- Cs2Ag2TiS4 [P42/mcm]: LDA cell volume per atom 25.2 Å³/atom [experiment: volume 27.35 Å³/atom (153 K, diffraction)]
- Heusler SnHfRu2 [Fm-3m]: HSE06 cell volume per atom 16.2 Å³/atom
- W3Eu2O12 [C2/c]: HSEsol cell volume per atom 13.6 Å³/atom [experiment: volume 13.89 Å³/atom (diffraction)]
- HfAu [P4/nmm]: BEEF-vdW cell volume per atom 19.9 Å³/atom
- GdNO5H2 [P21]: AM05 cell volume per atom 10.2 Å³/atom [experiment: volume 10.11 Å³/atom (296 K, diffraction)]
- zinc-blende AlAs [F-43m]: rev-vdW-DF2 cell volume per atom 23.2 Å³/atom [experiment: volume 22.67 Å³/atom (diffraction)]
- Ga3Sc5 [P63/mcm]: r²SCAN0 cell volume per atom 21.1 Å³/atom
- MnBiO3 [C2/c]: r²SCANh cell volume per atom 12.4 Å³/atom
- tetragonal Be12Ti: vdW-DF3-opt2 cell volume per atom 8.4 Å³/atom
- alpha-KHF2 [I4/mcm]: revPBE+D3 cell volume per atom 14.3 Å³/atom [experiment: volume 13.68 Å³/atom (diffraction)]
- CuLa3O2S3 [Pnma]: optB86b-vdW cell volume per atom 18.9 Å³/atom [experiment: volume 19.20 Å³/atom (diffraction)]
- Fe2GeO4 [Fd-3m]: r²SCAN cell volume per atom 10.6 Å³/atom [experiment: volume 10.63 Å³/atom (diffraction)]
- defect chalcopyrite Ga2CdS4: vdW-DF3-opt2 cell volume per atom 22.4 Å³/atom [experiment: volume 22.37 Å³/atom (diffraction)]
- Pd2Al [Pnma]: LAK cell volume per atom 15.2 Å³/atom
- AgY [Pm-3m]: r²SCAN0 cell volume per atom 24.0 Å³/atom [experiment: volume 23.70 Å³/atom (diffraction)]
- Tl2Te3 [Cc]: PBEsol cell volume per atom 33.4 Å³/atom [experiment: volume 32.91 Å³/atom (diffraction)]